DFT results

zinc hafnium tin oxide (Zn2HfSnO6) (P2_1/c) by MACE-MPA-0 (machine-learned potential) -> energy of formation -2.2 eV per atom
BaAu2 (P6/mmm) by PET-OMat-S (machine-learned potential) -> energy of formation -0.8 eV per atom
ZnAsSe (P-3m1) by DFT-r2SCAN -> energy of formation -0.4 eV per atom
Al7P4Sb3 (R3) by r2SCAN+SOC -> energy of formation -0.5 eV per atom
barium iridium nickel arsenide (BaIrNiAs2) (I-4m2) by DFT-r2SCAN -> energy of formation -0.7 eV per atom
Nb2MoAl9 (Fmmm) by BEEF-vdW -> energy of formation -0.4 eV per atom
indium aluminum sulfide (InAlS2) (P-1) by WC (remark: doubtful: it includes the strain energy of another functional's geometry) -> energy of formation -0.8 eV per atom
Cu3AsSe4 (P-43m) by rMS-RPBEl -> energy of formation 0.0 eV per atom [lab value: Cu3AsSe4 (I-42m): formation enthalpy -146.3 kJ/mol (powder, 298 K, EMF)]